Simulation summary

Co2Cu (space group I4/mcm) by DFT (LDA) (remark: doubtful: it includes the strain energy of another functional's geometry) => E_f 0.45 eV atom⁻¹
C3 Ge1 Sn4 (space group No. 156) by DFT (LDA) => average volume per atom 17.7 Å^3/atom
HfSiC2 (space group Cm), +6.75% shear strain between [010] and [100] by PET-OMAD-S (machine-learned potential) => strain energy 11.01 meV/atom, shearing stress (τ) 3.825 GPa
t-zirconia, ε_biax = -1.5% in the (110) plane by B3LYP => computed direct band gap 6.000 eV; vs measured: ZrO2 (tetragonal, P42/nmc): smallest direct gap 5.87 eV (film, nanostructure, 5 nm layers in Al2O3 nanolaminate, Al2O3 absorption subtracted, optical transmission and reflection)
O8 Si3 W1 (space group No. 25) by DFT-PBE => density of states within about 0.4 eV of the Fermi energy 0.221 states/eV per atom
InAl5As6 (space group P31m) by MACE-MPA-0+D3(BJ) (machine-learned potential) => average volume per atom 23.7 Å^3/atom
In3ScN4 (space group P3m1), on the lattice of In3AlN4 by DFT-r2SCAN => reciprocal of the direction-averaged inverse hole effective mass 0.668 m₀, G_Hill 48.42 GPa, Young's modulus (Voigt–Reuss–Hill average) 133.9 GPa, C11 267.4 GPa, C12 167.8 GPa
Cr2O3 (space group R-3c), +1% biaxial strain in the (10-10) plane by rigid-ion Morse (force field) => strain energy 2.409 meV/atom, mean in-plane normal stress in the tension-positive convention 3.913 GPa
Ca1 Hf1 O8 Ta2 (space group No. 3), -1.6% [001] uniaxial strain by DFT-PBE (remark: doubtful) => reciprocal of the direction-averaged inverse hole effective mass 2.436 m₀
Ga1 In1 Te2 (space group No. 140), ε_biax = +2.4% in the (001) plane by DFT-PBEsol => computed band gap 0.00 eV
C7Si5 (space group P3m1) by DFT-PBE => density of states within about 0.4 eV of the Fermi energy 0.178 states/eV per atom
ZrTiO₄ (zirconium titanate) (space group No. 7), at the lattice parameters of HfZrO₄ by DFT-HSE06 => computed direct band gap 4.441 eV; vs measured: unstrained ZrTiO4 (alloy, Pbcn): band gap 3.65 eV (diffuse reflectance at room temperature)